SnSiO₃ in R3̄
functional: MACE-MPA-0 (machine-learned potential)
C44: 8.54 GPa
polycrystalline Poisson's ratio ν (Hill average): 0.301

Si₄GeSn₃ in P2, uniaxial strain ε = +2% along [010]
functional: GFN1-xTB (tight binding)
atomic volume: 24.9 Å^3/atom

ZnSrH₂F₂ in Cmmm
functional: PET-MAD-S 1.6+D3(BJ) (machine-learned potential)
atomic volume: 14.4 Å^3/atom

InAlMgO4 in R3m, +1.5% shear strain between [11-20] and [0001]
functional: GGA-PBE
energy relative to the unstrained structure: 0.576 meV atom⁻¹
shear component of the stress tensor: 1.048 GPa

AlBP₂ in P6̄m2
functional: PBE+D3(BJ)
atomic volume: 19.6 Å^3/atom

Sc₄ZnCdO₈ in F4̄3m
functional: HSE06
calculated E_gap: 4.75 eV

Ga₃InSe₂S₂ in P3m1, uniaxial strain ε = +1% along [112̄0]
functional: PBE+D3(BJ)
average lateral strain: -0.237 %

In₃P₂As in Cc
functional: PBEsol+D3(BJ)
remark: doubtful: the gap is so narrow that the bands may be inverted
electron effective mass: 0.02 mₑ

HgCd₃S₄ in P3m1, uniaxial strain ε = -2% along [112̄0]
functional: Stillinger-Weber (force field)
energy relative to the unstrained structure: 3.051 meV atom⁻¹
stress along the uniaxial loading direction (positive for tension): -1.972 GPa

SiO2 in P6222, +0.75% uniaxial strain along [1-100]
functional: GGA-PBEsol
electron effective mass: 0.52 mₑ
expt.: SiO2 (amorphous): electron mass 0.5 m_e (film, tunnelling effective mass, thermally grown thin oxide, Fowler-Nordheim tunnelling)

ZrSe₂, atomically thin sheet, +6% in-plane uniaxial strain perpendicular to the shortest lattice vector
functional: GGA-PBEsol
remark: without LO-TO splitting
top zone-centre optical mode: 243 cm-1

L12 Al₃Y
functional: PBEsol+SOC
calculated E_gap: 0.00 eV

CdAu₄Na₂S₄ in Ibam
functional: GGA-PBE
atomic volume: 23.2 Å^3/atom

VTi₃Hf₂N₆ in Cm
functional: SevenNet-0 (machine-learned potential)
formation energy from the elements: -1.65 eV/atom

ZnCaO₂ in P3m1, -2% biaxial strain parallel to (0001)
functional: GGA-PBEsol
out-of-plane strain normal to (0001): 1.509 %

WGePbO₆ in P2
functional: RPBE
calculated E_gap: 3.48 eV

Mn2SeTe in P-6m2
functional: TPSS
remark: doubtful
DOS within ~0.2 eV of E_F: 0.047 states/eV per atom

Y₂O₂Se in I4/mmm
functional: MACE-MPA-0 (machine-learned potential)
atomic volume: 17.9 Å^3/atom

Al₄As₃P in P4̄3m
functional: GFN1-xTB (tight binding)
H_V (empirical estimate): 4.600 GPa
longitudinal wave speed c_L in a polycrystal: 5.596 km s⁻¹
S-wave velocity of the polycrystalline material: 2.948 km s⁻¹
elastic Debye temperature θ_D: 352.7 K

PbZr3O4F6 in Fm-3m, at 16 GPa
functional: r²SCAN
remark: without LO-TO splitting
top zone-centre optical mode: 715 cm-1

TaP in P6̄m2, constrained to the MoP lattice
functional: PET-OMAD-S (machine-learned potential)
K_0: 299 GPa
expt.: unstrained TaP (I41md): bulk modulus 225 GPa (synchrotron XRD in a diamond anvil cell)

SnTiPb₂O₆ in I4mm
functional: rSCAN
electron effective mass: 0.34 mₑ

sperrylite (PtAs₂)
functional: GGA-PBEsol
polycrystalline Poisson's ratio ν (Hill average): 0.254
longitudinal wave speed c_L in a polycrystal: 5.112 km s⁻¹
S-wave velocity of the polycrystalline material: 2.936 km s⁻¹
elastic Debye temperature θ_D: 371.5 K
expt.: Debye temperature 325 K (approximate)

NbScBa₂O₆ in P4/mmm, uniaxial strain ε = +3% along [110]
functional: HSE06
calculated lowest direct band-gap energy E_dir: 1.738 eV